Calculated properties

Q: What does r2SCAN meta-GGA give for V₂SiB₂ [P6₃/mmc, hexagonal]?
A: The heat of formation is -0.54 eV per atom.

Task: estimate the r2SCANh result for Zn₃MoN₄ [I4̄2m, tetragonal].
Answer: heat of formation -0.34 eV per atom

Q: What does r2SCAN meta-GGA give for LiCu2Sn [Pmmn]?
A: The heat of formation is -0.15 eV per atom.

Q: What does DFT (PBE) give for RbYS₂ [R3̄m, rhombohedral]?
A: The cell volume per atom is 27.7 A^3/atom.
As measured, it has a volume of 26.95 Å³/atom (302 K, diffraction).

Task: estimate the r2SCAN meta-GGA result for Na₅Ba₂MnSi₂ [Amm2, orthorhombic].
Answer: density ρ 2.44 g/cm³, energy relative to competing phases 19 meV atom⁻¹, E_coh 2.42 eV per atom and Fermi-level density of states 0.38 per eV per atom

Q: What does r2SCAN meta-GGA give for Na₅Ag₂Nb₄O₈ [P3̄m1, trigonal]?
A: The magnetization M is 0.00 μB/atom.

Q: What does r2SCAN meta-GGA give for BaRuSbF [P4/nmm, tetragonal]?
A: The magnetization M is 0.00 μB/atom.

Q: What does r2SCAN+rVV10 give for cubic TlI?
A: The density ρ is 7.50 g/cm³, the energy relative to competing phases is 9 meV atom⁻¹ and the E_coh is 2.62 eV per atom.
Experimentally, it has a density of 7.45 g/cm³ (red cubic) and a cohesive energy of 98.9 kcal/mol, or 2.14 eV per atom (CsCl type).

Q: What does r2SCAN meta-GGA give for MgTi₂O₄ [R3m, rhombohedral]?
A: The magnetization M is 0.00 μB/atom.

Task: estimate the PBE0 result for RbTl₄F₅ [I4̄, tetragonal].
Answer: theoretical band gap 4.16 eV

Task: estimate the r2SCAN+U+rVV10 result for RbCoCl3 [Pm-3m].
Answer: density ρ 3.55 g/cm³ and energy relative to competing phases 14 meV atom⁻¹

Q: What does r2SCAN+U+rVV10 give for MnSnCl₄ [Fdd2, orthorhombic]?
A: The maximum atomic magnetic moment μ_max is 4.48 μ_B, the μ_0M_s is 0.00 T and the energy by which FM order is favored over the best competing order is -14 meV per magnetic atom.

Task: estimate the r2SCAN meta-GGA result for MnTaAsO₂ [Cmcm, orthorhombic].
Answer: magnetization M 0.00 μB/atom

Q: What does r2SCAN meta-GGA give for Na₂V₂B₂O₉ [P3̄, trigonal]?
A: The heat of formation is -2.40 eV per atom.

Task: estimate the HSE06 hybrid DFT result for AgIn₃Sb₂Te₂ [Cm, monoclinic].
Answer: theoretical minimum direct band gap 0.17 eV

Task: estimate the G₀W₀@r2SCAN result for KNbF6 [Fm-3m].
Answer: minimum direct G0W0 band gap (r2SCAN starting point) 10.76 eV and E_g,dir − E_g (G0W0 on r2SCAN) 0.00 eV

Task: estimate the r2SCAN+U result for AgCrF5 [C2/c].
Answer: cell volume per atom 13.2 A^3/atom

Q: What does PBEsol, Reuss's bound at 300 K give for YbU₂ON₂ [I4/mmm, tetragonal]?
A: The bulk modulus in the Reuss approximation at 300 K calculated with the PBEsol functional is 186.4 GPa.

Q: What does r2SCAN meta-GGA give for Ta3Mn2SiC [Fd-3m] (remark: the magnetic order is undecided)?
A: The magnetization M is 0.41 μB/atom.

Q: What does r2SCAN meta-GGA give for Ba₂BC₂N₂(CN) [Cm, monoclinic]?
A: The magnetization M is 0.00 μB/atom.

Task: estimate the r2SCAN meta-GGA result for PbI2 [P63/mmc].
Answer: cell volume per atom 44.5 A^3/atom
Experiment gives PbI2 (R-3m) a volume of 41.84 Å³/atom (diffraction).

Task: estimate the PBEsol, Reuss's bound at 300 K result for YCuSi [P63/mmc].
Answer: bulk modulus in the Reuss approximation at 300 K calculated with the PBEsol functional 94.2 GPa

Q: What does r2SCAN meta-GGA give for Ca₂PtRhO₆ [P2₁/m, monoclinic]?
A: The density ρ is 6.99 g/cm³, the energy relative to competing phases is 5 meV atom⁻¹, the E_coh is 5.08 eV per atom and the Fermi-level density of states is 0.30 per eV per atom.

Q: What does r2SCAN meta-GGA give for K₂RuO₄ [C2/m, monoclinic]?
A: The magnetization M is 0.00 μB/atom.

Task: estimate the r2SCAN+U+rVV10 result for Mn₃W₂Cl₁₂ [P31m, trigonal].
Answer: density ρ 3.96 g/cm³ and energy relative to competing phases 55 meV atom⁻¹

Task: estimate the DFT (PBE) result for LiSmOSe [P4/nmm, tetragonal].
Answer: density ρ 5.82 g/cm³ and energy relative to competing phases 7 meV atom⁻¹

Task: estimate the r2SCAN+U result for Tl₇Ni₂F₁₁ [I4/mmm, tetragonal].
Answer: maximum atomic magnetic moment μ_max 1.73 μ_B, μ_0M_s 0.00 T and energy by which FM order is favored over the best competing order -58 meV per magnetic atom

Task: estimate the r2SCAN+rVV10 result for LaI2 [P-3m1].
Answer: magnetization M 0.03 μB/atom

Task: estimate the DFT (r2SCAN) result for 2H-BaMnO₃ [P6₃/mmc, hexagonal] (start: r²SCAN).
Answer: energy gap E_g of the r²SCAN calculation used as input to G₀W₀ 2.68 eV

Task: estimate the r2SCAN+rVV10 result for Rb₂Hg₃S₄ [Ibam, orthorhombic].
Answer: magnetization M 0.00 μB/atom

Task: estimate the DFT (PBE) result for GdYb₂Mg₂ [I4/mmm, tetragonal].
Answer: bulk modulus K 28 GPa

Task: estimate the r2SCAN+U result for Ca2Fe2O7 [Fd-3m].
Answer: maximum atomic magnetic moment μ_max 3.03 μ_B, μ_0M_s 0.57 T, absolute value of the spin polarization at E_F 100 % and energy by which FM order is favored over the best competing order 30 meV per magnetic atom